formula & symmetry & theory & remark & calculated band gap [eV] & lab value \\
\hline
KPrCd$_{2}$S$_{4}$ & P$\bar{3}$m1, no. 164 & hybrid DFT (HSE06) & 4f levels left out & 2.79 & - \\
BiAuO$_{2}$ & P2$_{1}$/m, no. 11 & DD-RSH-CAM with spin-orbit coupling & - & 2.07 & - \\
LiNbIr$_{8}$ & Cm, no. 8 & hybrid DFT (HSE06) & - & 0.00 & - \\
Ca3NdO4 & Pm-3m & DFT (r2SCAN) & 4f levels left out & 0.00 & - \\
Cs$_{4}$CaMg$_{2}$Br$_{4}$Cl$_{6}$ & Cmce, no. 64 & hybrid DFT (HSE06) & - & 5.49 & - \\
ZnBeSe$_{2}$ & P$\bar{4}$m2, no. 115 & DFT (r2SCAN) & - & 3.01 & - \\
CdBe$_{2}$Te$_{3}$ & Cc, no. 9 & hybrid DFT (HSE06) & - & 2.74 & - \\
Ba$_{4}$PdSb$_{2}$ & I$\bar{4}$2d, no. 122 & DFT (r2SCAN) & - & 0.78 & - \\
ZnAl$_{2}$S$_{4}$ & I$\bar{4}$, no. 82 & hybrid DFT (HSE06) & - & 4.29 & ZnAl2S4 (spinel, Fd-3m): band gap = 3.42 eV \\
Mg5Al6O14 & P2/m & hybrid DFT (HSE06) & - & 6.49 & - \\
KNa2As & Fm-3m & hybrid DFT (HSE06) & - & 1.33 & - \\
WSeS & P6$_{3}$mc, no. 186 & HSE06+D3 & - & 1.19 & WSeS (P3m1): optical gap = 1.89 eV (film, 1 layer, 4 K, reflectance contrast and photoluminescence) \\